According to HSE06, V5Pt (space group No. 12) (remark: without LO-TO splitting) has a highest zone-center phonon of 366 cm⁻¹. At the r²SCAN level, Sr4SnPbO8 (space group No. 12) (remark: without LO-TO splitting) shows a highest zone-center phonon of 704 cm⁻¹. At the GGA-PBEsol level, CdCuSb2 (space group No. 38) (remark: without LO-TO splitting) shows a highest zone-center phonon of 196 cm⁻¹. At the MACE-MPA-0 (machine-learned potential) level, LaPdNiP2 (space group No. 119) (remark: without LO-TO splitting) shows a highest zone-center phonon of 329 cm⁻¹. At the MACE-MPA-0 (machine-learned potential) level, Pb2ZnSnTe4 (space group No. 166) (constrained to the Pb2CdSnTe4 lattice) (remark: without LO-TO splitting) shows a highest zone-center phonon of 128 cm⁻¹. At the r²SCAN level, CaPdAu6 (space group No. 139) (remark: without LO-TO splitting) shows a highest zone-center phonon of 243 cm⁻¹. At the r²SCAN level, Ga4BAs5 (space group No. 119) (constrained to the Ga4BP5 lattice) (remark: without LO-TO splitting) shows a highest zone-center phonon of 637 cm⁻¹. According to rVV10, ordered AuBr0.5I0.5 (space group No. 113) (-1% strain applied along the [110] axis) (remark: without LO-TO splitting) has a highest zone-center phonon of 213 cm⁻¹. According to r²SCAN, ordered CdSe0.6Te0.4 (space group No. 160) (-1.5% strain applied along the [0001] axis) (remark: without LO-TO splitting) has a highest zone-center phonon of 195 cm⁻¹. At the r²SCAN level, KRbTl2O2 (space group No. 8) ((010) in-plane biaxial strain of -2.4%) (remark: without LO-TO splitting) shows a highest zone-center phonon of 380 cm⁻¹. At the PET-MAD-S 1.6 (machine-learned potential) level, CaZn2Sn (space group Fm-3m) (remark: without LO-TO splitting) shows a highest zone-center phonon of 190 cm⁻¹. At the PET-OMat-S (machine-learned potential) level, Zr3FeO (space group No. 221) (remark: not the ground state; without LO-TO splitting) shows a highest zone-center phonon of 501 cm⁻¹. At the r²SCAN level, Mg2Sn3 (space group No. 166) (remark: without LO-TO splitting) shows a highest zone-center phonon of 216 cm⁻¹. According to GGA-PBEsol, PbSi5C2 (space group No. 38) (remark: without LO-TO splitting) has a highest zone-center phonon of 748 cm⁻¹. According to CHGNet 0.3.0 (machine-learned potential), WC-type zirconium monotelluride (remark: doubtful: it relaxed to a cell whose proportions differ from the given one's by over 8%; without LO-TO splitting) has a highest zone-center phonon of 153 cm⁻¹. According to GGA-PBEsol, SrO3 (space group No. 41) (at 15 GPa) (remark: without LO-TO splitting) has a highest zone-center phonon of 956 cm⁻¹. At the r²SCAN+D3(BJ) level, ordered PtSe1.5Te0.5 (space group No. 156) (+1% strain applied along the [1-100] axis) (remark: without LO-TO splitting) shows a highest zone-center phonon of 221 cm⁻¹. According to PET-OMAD-S (machine-learned potential), Cu2CdSnS2Se2 (space group No. 5) ((001) in-plane biaxial strain of +0.75%) (remark: without LO-TO splitting) has a highest zone-center phonon of 311 cm⁻¹. According to rVV10, GeHgSe2 (space group No. 160) (constrained to the SnHgSe2 lattice) (remark: without LO-TO splitting) has a highest zone-center phonon of 183 cm⁻¹. According to r²SCAN, Ti10PbSi (space group C2/m) (remark: without LO-TO splitting) has a highest zone-center phonon of 291 cm⁻¹. At the MEAM (force field) level, L10 VPt ((100) in-plane biaxial strain of +1.5%) (remark: without LO-TO splitting) shows a highest zone-center phonon of 380 cm⁻¹. According to GGA-PBEsol, RhNiCuSi (space group No. 216) (remark: without LO-TO splitting) has a highest zone-center phonon of 282 cm⁻¹. According to GGA-PBEsol, cubic perovskite strontium metasilicate (at 10 GPa) (remark: without LO-TO splitting) has a highest zone-center phonon of 682 cm⁻¹. According to r²SCAN, wolframite-type ScNbO4 (space group P2/c) (remark: without LO-TO splitting) has a highest zone-center phonon of 821 cm⁻¹. At the GGA-PBEsol level, GaAl4P4Sb (space group No. 160) (remark: without LO-TO splitting) shows a highest zone-center phonon of 444 cm⁻¹. According to GGA-PBEsol, Sc2ZnAl3 (space group R-3m) (+1.5% biaxial strain in the (0001) plane, other dimensions held) (remark: without LO-TO splitting) has a highest zone-center phonon of 425 cm⁻¹. According to HSE06+D3(BJ), CF5NS2 (space group No. 2) (at 3 GPa) (remark: without LO-TO splitting) has a highest zone-center phonon of 2020 cm⁻¹. According to r²SCAN+rVV10, ZrTi2S2Se4 (space group C2/m) (remark: without LO-TO splitting) has a highest zone-center phonon of 347 cm⁻¹. At the HSE06 level, TaNbSiC3 (space group No. 156) (remark: without LO-TO splitting) shows a highest zone-center phonon of 749 cm⁻¹. According to r²SCAN, CdHgZn2Se4 (space group No. 8) (+2% strain applied along the [100] axis) (remark: without LO-TO splitting) has a highest zone-center phonon of 207 cm⁻¹. At the GGA-PBEsol level, Ag3NbS2TeSe (space group No. 8) ((001) in-plane biaxial strain of -2%) (remark: without LO-TO splitting) shows a highest zone-center phonon of 386 cm⁻¹. According to optB88-vdW, CdI2-type hafnium disulfide (at 1 GPa) (remark: without LO-TO splitting) has a highest zone-center phonon of 339 cm⁻¹. As measured, HfS2 (1T, P-3m1) at ambient pressure has a highest zone-centre phonon of 337.4 cm⁻¹ (single crystal, 300 K, Raman scattering).